DFT results

Calculations on face-centered cubic Pd with r²SCAN yield a volume of 15.0 Å³ per atom. When Pd (Fm-3m) is measured, the volume is 14.75 Å³/atom (diffraction).
Calculations on Sc12MnCoTe4 [P-62m] with MACE-MPA-0 (machine-learned potential) yield a volume of 22.0 Å³ per atom.
Calculations on Ta2O5 [I4/mmm] with HSE06@PBE yield a calculated smallest direct gap of 3.439 eV. Experiment gives Ta2O5 (Amm2) a band gap of 4.0 eV (powder, diffuse reflectance).
Calculations on AlGe2TaO6 [P4/mmm] with LDA yield a calculated band gap of 1.28 eV.
Calculations on SrPbBiTaO<sub>6</sub> [Cm] with mBJ yield a calculated band gap of 2.95 eV.
With Stillinger-Weber (force field), we obtain for CdHgSTe [P3m1] (+2% biaxial strain in the (0001) plane, other dimensions held) (remark: without LO-TO splitting) a highest zone-center phonon of 313 cm⁻¹.
Calculations on HfZrTi<sub>2</sub>O<sub>8</sub> [Pmm2] ([001]–[010] shear strain: +1.5%) with GGA-PBEsol yield an energy relative to the unstrained cell of 0.226 meV/atom and a shear stress of 0.414 GPa.
Calculations on LiBF<sub>4</sub> [Cmcm] with LAK yield an electron effective mass of 0.69 electron masses.